DFT results

With r2SCAN, we obtain for α-PbO2-type TiO<sub>2</sub> a density ρ of 4.307 g/cm^3, a nearest-neighbor distance averaged over all atoms of 1.881 Å, a lattice parameter along the a axis of 4.549 Å, a length of lattice vector b of 5.515 Å, a lattice parameter c of 4.910 Å and an average Ti-site bond length (6 nearest neighbors) of 1.973 Å. Experimentally, TiO2 (Pbcn) has a density of 4.33 g/cm³ (columbite TiO2-II) and a = 4.531, b = 5.501, c = 4.906 Å (powder, on the paper's own axes).

With r2SCAN+SOC, we obtain for Li2AgHF2 (P-3m1) (remark: doubtful: the gap is so narrow that the bands may be crossed or inverted) a theoretical lowest direct bandgap of 2.719 eV.

With LDA, we obtain for Ce1 Cu2 Ge2 (#139) an enthalpy of formation of -0.52 eV per atom.

With LDA, we obtain for orthorhombic Sb<sub>4</sub>Se<sub>3</sub>Te<sub>3</sub> (Pmn2<sub>1</sub>, No. 31) (+1% (010) biaxial strain) (remark: doubtful: the gap is so narrow that the bands may be inverted) a reciprocal of the direction-averaged inverse hole effective mass of 0.620 m_0.

Calculations on a two-dimensional crystal of Zr<sub>2</sub>P<sub>2</sub>ClBr (-1% in-plane biaxial strain) with PBEsol (remark: doubtful) yield a work function φ of 4.04 eV.

With PBEsol, we obtain for trigonal Ga<sub>2</sub>NP (P3m1, No. 156) (+3% (0001) biaxial strain, out-of-plane dimension fixed) a nearest-neighbor distance averaged over all atoms of 2.111 Å, a minimum first-shell distance around P of 2.282 Å and a longest P–X distance (X = first-shell neighbor) of 2.393 Å.

With PBEsol, we obtain for tetragonal Sr<sub>2</sub>IrO<sub>2</sub>S<sub>2</sub> (I4/mmm, No. 139) a theoretical E<sub>gap</sub> of 0.00 eV.

Calculations on Ag5F3I2 (Immm) (at 1.5 GPa) with MACE-MPA-0+D3(BJ) (machine-learned potential) yield an atomic volume of 18.8 Å³ per atom.

With PET-OMAD-S (machine-learned potential), we obtain for In (I4/mmm) (remark: doubtful) a bulk modulus B<sub>0</sub> of 42 GPa. Experiment gives it a bulk modulus of 42.58 GPa (body-centered tetragonal, adiabatic).

Calculations on CaF2 (Fm-3m) (+2.4% biaxial strain in the (001) plane, other dimensions held) with PBEsol yield an E(ε) − E(0) of 9.334 meV per atom and an average of the two in-plane principal stresses (tension taken as positive) of 4.580 GPa.

Calculations on diamond (C) (+1.5% (111) biaxial strain, out-of-plane dimension fixed) with GW (G0W0 from PBE) yield a theoretical E<sub>gap</sub> of 5.29 eV. In experiments on unstrained C (diamond, Fd-3m), the band gap is 5.5 eV.

Calculations on tetragonal ScInN<sub>2</sub> (P4/mmm, No. 123) (-3% axial strain along [110] at fixed cross-section) with PBEsol yield a nearest-neighbor distance averaged over all atoms of 2.208 Å, a minimum first-shell distance around In of 2.208 Å and a longest In–X distance (X = first-shell neighbor) of 2.302 Å.

Calculations on InLiO (P4/mmm) with r2SCAN yield an enthalpy of formation of -1.23 eV per atom.

Calculations on boehmite (HAlO<sub>2</sub>) (Cmc2<sub>1</sub>, No. 36) with PBE+D3(BJ) yield a theoretical E<sub>gap</sub> of 5.47 eV.

With PBEsol, we obtain for orthorhombic RhTe<sub>2</sub> (Pnnm, No. 58) (+1% uniaxial deformation along [010]) an E(ε) − E(0) of 0.830 meV per atom and a uniaxial stress σ (positive in tension) of 1.236 GPa.

With PBE, we obtain for orthorhombic SrTiSi<sub>2</sub> (Pmc2<sub>1</sub>, No. 26) (under 2 GPa) an electronic density of states near the Fermi level (within about 0.2 eV) of 0.834 states/eV per atom.

Calculations on bulk Janus 3R-MoSSe (-2% uniaxial deformation along [11-20]) with GFN1-xTB (tight binding) yield a reciprocal of the direction-averaged inverse hole effective mass of 1.173 m_0, an E(ε) − E(0) of 3.132 meV per atom and a uniaxial stress σ (positive in tension) of -2.774 GPa.

Calculations on rhombohedral Sn<sub>2</sub>CGe (R3m, No. 160) with PET-MAD-S 1.6 (machine-learned potential) yield a Hill-averaged shear modulus G<sub>H</sub> of 36.03 GPa, a Young's modulus (Voigt–Reuss–Hill average) of 92.41 GPa, a C11 of 115.2 GPa, a C12 of 40.51 GPa, a C13 of 42.97 GPa and a C33 of 161.7 GPa.

Calculations on cubic Au<sub>6</sub>SbAsO<sub>8</sub> (P23, No. 195) with SCAN yield an atomic volume of 14.5 Å³ per atom.

With PBE, we obtain for monoclinic AgCuS<sub>2</sub> (P2<sub>1</sub>/c, No. 14) (+1.2% (001) biaxial strain) a longest Ag–X distance (X = first-shell neighbor) of 2.548 Å and a strain along the (001) plane normal of -1.310 %.

With PBE, we obtain for rhombohedral GaP (R-3m, No. 166) an atomic volume of 21.0 Å³ per atom. Experiment gives GaP (F-43m) a volume of 20.24 Å³/atom (diffraction).

Calculations on a two-dimensional crystal of InTe with GLLB-SC yield an average electron effective mass of 0.41 m_0.

With EAM (force field), we obtain for CoCu3 (R-3m) a C44 of 44.70 GPa, a Hill-averaged Poisson ratio of 0.323, a v<sub>L</sub> (polycrystal) of 4.815 km/s, a transverse wave speed c<sub>T</sub> in a polycrystalline solid of 2.460 km/s and a Debye temperature from elastic constants of 361.9 K.

Calculations on a two-dimensional crystal of MoTe<sub>2</sub> (+1.6% in-plane uniaxial strain perpendicular to the shortest lattice vector) with HSE06@PBE yield an electron affinity (EA) of 3.31 eV.

With GFN1-xTB (tight binding), we obtain for SiC (R-3m) (+1.6% uniaxial strain along [11-20]) a theoretical lowest direct bandgap of 1.794 eV. Measurements on unstrained SiC (cubic, F-43m) find a smallest direct gap of 6.0 eV (300 K).

Calculations on rhombohedral B<sub>6</sub>N<sub>5</sub>P (R32, No. 155) (under 4 GPa) with HSE06@PBE yield a theoretical E<sub>gap</sub> of 2.47 eV.

With PET-OMat-S (machine-learned potential), we obtain for hexagonal Ru<sub>11</sub>Ni (P-6m2, No. 187) a C44 of 138.7 GPa.

Calculations on Ga5AlN6 (R3) (+1% uniaxial strain along [0001], other dimensions held) with PBEsol+D3(BJ) yield an average electron effective mass of 0.19 m_0.

With PBEsol, we obtain for cubic MnRhPdSn (F-43m, No. 216) (under 15 GPa) a total magnetic moment per atom of 1.03 Bohr magnetons per atom.

With GW (G0W0 from PBE), we obtain for HfGeO4 (Cmmm) (+1.8% shear strain between [001] and [100]) a theoretical lowest direct bandgap of 3.269 eV.

With GW (G0W0 from PBE), we obtain for hexagonal CsSr<sub>2</sub>AsCl<sub>2</sub> (P-6m2, No. 187) (+2.25% shear, axes [0001] and [1-100]) a theoretical E<sub>gap</sub> of 1.08 eV.

Calculations on trigonal ZrTiNbN<sub>3</sub> (P3m1, No. 156) (+1.8% shear, axes [11-20] and [0001]) with r2SCAN yield an electronic density of states near the Fermi level (within about 0.2 eV) of 0.385 states/eV per atom.